Calculated properties

- Sb$_{2}$SrZr (R$\bar{3}$m): MACE-MPA-0 (machine-learned potential) volume per atom 31 A^3/atom
- Ge$_{2}$Ni (Cmce): SevenNet-0 (machine-learned potential) volume per atom 15 A^3/atom
- Na2LaYTe4 (P2/m): SevenNet-0 (machine-learned potential) volume per atom 33 A^3/atom
- TiFePt2 (I4/mmm): DFT-r2SCAN volume per atom 14 A^3/atom
- Ta4Nb5 (P-3m1): SevenNet-0 (machine-learned potential) volume per atom 18 A^3/atom
- C$_{21}$H$_{12}$OSe$_{2}$ (P2/c): HSE06+D3(BJ) (remark: doubtful: the cells may differ in a second way, such as a distortion that only some of them made, so their differences needn't come from the stated change) volume per atom 11 A^3/atom
- Pb$_{3}$SSn$_{3}$Te$_{5}$ (Cm): PET-OMAD-S (machine-learned potential) volume per atom 31 A^3/atom
- BaFeP$_{2}$Pd (F222): DFT-HSE06 volume per atom 20 A^3/atom
- HfSe$_{2}$Te$_{2}$W (P3m1), 1.5 GPa: rev-vdW-DF2 volume per atom 24 A^3/atom
- NbO (Pm-3m): DFT-r2SCAN volume per atom 13 A^3/atom; vs expt.: volume 12.44 Å³/atom (diffraction)
- CMoTi$_{2}$ (Cmcm): DFT-PBEsol volume per atom 13 A^3/atom
- AuBr$_{6}$Cu (R$\bar{3}$): DFT-PBEsol volume per atom 26 A^3/atom
- AgBiCa (P6$_{3}$mc), 4 GPa: LDA+SOC volume per atom 23 A^3/atom
- Cu$_{5}$SiSn (P4/mmm), uniaxial strain ∥ [110]: -1%: PET-OMat-S (machine-learned potential) volume per atom 14 A^3/atom
- TaMoCo2 (P21/m): DFT-r2SCAN volume per atom 13 A^3/atom
- Li$_{2}$Nb$_{6}$O$_{30}$Ti$_{7}$ (P3), uniaxial strain ∥ [1$\bar{1}$00]: -4.5%: DFT-r2SCAN volume per atom 12 A^3/atom
- AcFeH$_{6}$Li (P3m1), uniaxial strain ∥ [0001]: -1%: DFT-r2SCAN volume per atom 10 A^3/atom
- BaIn$_{2}$O$_{4}$ (P2$_{1}$/m), -1.6% biaxial strain parallel to (100): SevenNet-0 (machine-learned potential) volume per atom 16 A^3/atom; vs expt.: unstrained BaIn2O4 (P21/c): volume 14.68 Å³/atom (diffraction)
- Al$_{5}$Co$_{4}$Hf (P4/mmm): DFT-r2SCAN volume per atom 13 A^3/atom
- F$_{3}$H$_{3}$Mo (R3m): MACE-MPA-0+D3(BJ) (machine-learned potential) (remark: doubtful: it relaxed to a cell whose proportions differ from the given one's by over 8%) volume per atom 9 A^3/atom
- LaRuZn (P$\bar{6}$2m): DFT-r2SCAN volume per atom 20 A^3/atom
- Al$_{5}$Mn$_{2}$Mo (I4/mmm), uniaxial strain ∥ [100]: -3%: HSEsol (remark: doubtful) volume per atom 14 A^3/atom
- HgMn$_{3}$Se$_{3}$Te (P3m1): DFT-r2SCAN (remark: not the ground state) volume per atom 28 A^3/atom
- Ca$_{2}$O$_{5}$Ti$_{2}$ (P4/mmm): DFT (LDA) volume per atom 12 A^3/atom
- AuCuZr$_{4}$ (I422): SevenNet-l3i5 (machine-learned potential) volume per atom 21 A^3/atom
- CuO$_{2}$Tl (P$\bar{4}$m2): DFT-PBEsol volume per atom 14 A^3/atom
- CdHg$_{4}$SeTe$_{4}$ (Imm2), -1% biaxial strain parallel to (001): r2SCANh volume per atom 34 A^3/atom
- NiAs-type TiTe (P63/mmc), at 3 GPa: PET-OMAD-S (machine-learned potential) volume per atom 20 A^3/atom; vs expt.: TiTe (P63/mmc) at ambient pressure: volume 20.34 Å³/atom (diffraction)
- C$_{6}$H$_{2}$I$_{4}$ (P2$_{1}$/c): rVV10 volume per atom 21 A^3/atom
- GeHf$_{2}$ (I4/mcm), uniaxial strain ∥ [001]: +1.5%: DFT-r2SCAN volume per atom 19 A^3/atom
- GaSiZr$_{4}$ (I422), 1.5 GPa: r2SCAN+SOC volume per atom 20 A^3/atom
- L21 Co$_{2}$FeGe, -1% biaxial strain parallel to (001): DFT-PBEsol volume per atom 11 A^3/atom